Stillinger-Weber (force field) predicts that wurtzite ZnTe [#186] (under biaxial strain of +1.2% in the (10-10) plane) has a strain energy of 2.037 meV per atom and a direction-averaged in-plane stress σip (positive for tension) of 0.975 GPa.
r²SCAN predicts that SnGe2Si5 [I-42m] (remark: without LO-TO splitting) has a maximum zone-center phonon frequency (no LO-TO splitting) of 483 1/cm.
r2SCAN+D4 predicts that cubic perovskite SrSiO₃ (5 GPa) has a cell volume per atom of 9.5 Å³ per atom. In the lab, SrSiO3 (C2/c) at ambient pressure shows a volume of 14.92 Å³/atom (293 K, diffraction).
r2SCAN+D4+SOC predicts that Rb₃InP₂ [#72] has a cell volume per atom of 34.2 Å³ per atom.
mBEEF predicts that CsRbS [R-3m] has an electron effective mass of 0.39 mₑ.
PBEsol gives Na₂CdZrO₄ [#82] (remark: without LO-TO splitting) a maximum zone-center phonon frequency (no LO-TO splitting) of 698 1/cm.
PBEsol predicts that WAlO₄ [#65] has a bulk modulus B of 254 GPa.
LDA gives W2O2I5Br3 [P1] a calculated energy band gap of 0.15 eV.
PET-OMat-S (machine-learned potential) predicts that AgTi₄ [#139] has a bulk modulus B of 98 GPa.
PBEsol+DMFT gives Rh3NiAl4 [P4/mmm] a largest long-lived d-shell local moment in the paramagnetic state of 0.081 μ_B, a largest instantaneous d-shell moment m_inst of 1.117 μ_B and an effective mass enhancement of 1.140.
LDA gives hcp Pb [P63/mmc] (started as C2/m) a bulk modulus B of 53 GPa. Measurements on Pb (P63/mmc) find a bulk modulus of 46.63 GPa (hcp, high-pressure phase, extrapolated to zero pressure, diamond anvil XRD).
SCAN predicts that WV₂Si₆ [#21] has a calculated energy band gap of 0.00 eV.